* Na2CdSTe [P3m1], (11-20) surface, 9.1 Å film: N12-SX computed band gap E_g 2.67 eV
* Al8W3(100) surface [C2/m], 8.9 Å thick: EV93 computed band gap E_g 0.00 eV
* As2CuIn4LiS4 [Pmn21]: r²SCAN-L (remark: doubtful: the gap is so narrow that the bands may be crossed or inverted) computed band gap E_g 0.13 eV
* Pb2SSeSn2Te2 [Pm]: LDA (remark: doubtful: the gap is so narrow that the bands may be crossed or inverted) computed band gap E_g 0.02 eV
* AlNbTiW(110) surface [F-43m], 9.0 Å thick: PBEsol computed band gap E_g 0.00 eV
* KPrS2 [R-3m]: HSEsol computed band gap E_g 0.00 eV
* AlNi4 [I4/m]: PBEsol+DMFT computed band gap E_g 0.00 eV
* Mn2Fe3Ni2 [C2/m], (100) surface, 14.8 Å film: HSE06 (remark: not the ground state) computed band gap E_g 0.00 eV
* HfZr2(10-10) surface [P6/mmm], 4.3 Å thick: HISS computed band gap E_g 0.00 eV [lab value: bulk HfZr2 (phase not stated): band gap 0 eV (a metal, no gap)]
* ordered HfS0.5Se1.5 [Pmn21], two-dimensional structure, 2-layer stack: r²SCAN+D3(BJ) computed band gap E_g 0.91 eV [lab value: bulk HfS0.5Se1.5 (alloy, P-3m1): band gap 1.35 eV (300 K, optical absorption edge)]
* D022 NbAl3 [I4/mmm], (100) surface, 7.6 Å film: rev-vdW-DF2 computed band gap E_g 0.00 eV [lab value: bulk NbAl3 (phase not stated): band gap 0 eV (metallic, no gap)]
* Ag4MgNi3Pd [Imm2]: BEEF-vdW computed band gap E_g 0.00 eV
* LaZrSi [P4/nmm], (100) surface, 8.5 Å film: AM05 computed band gap E_g 0.00 eV
* Ga2SiS [I-42d]: HISS computed band gap E_g 2.33 eV
* Fe8Au [C2/m]: HSE06 computed band gap E_g 0.00 eV
* InScSe3Zn(010) surface [P21/m], 5.8 Å thick: HSEsol computed band gap E_g 1.62 eV
* HfS5Se3Sn3 [Pm]: HSE06+D3 computed band gap E_g 1.07 eV
* Nb2W4PtAl [Pm]: HSE06 computed band gap E_g 0.00 eV
* Cs2Se4SrZn2 [C2/m]: HSE12s computed band gap E_g 2.84 eV
* CaO [P63/mmc]: HSE06 computed band gap E_g 4.57 eV [lab value: CaO (Fm-3m): band gap 6.9 eV (direct, optical)]
* ordered Al1.5In0.5O3 [C2/m]: HSEsol computed band gap E_g 2.94 eV
* AgInMg2S4(010) surface [Cm], 10.1 Å thick: HSE06 computed band gap E_g 2.29 eV
* V3Cr2 [I4/mmm], (001) surface, 21.8 Å film: HSE06 computed band gap E_g 0.00 eV
* ordered In0.75Al0.25Sb [Amm2]: B3PW91 computed band gap E_g 1.01 eV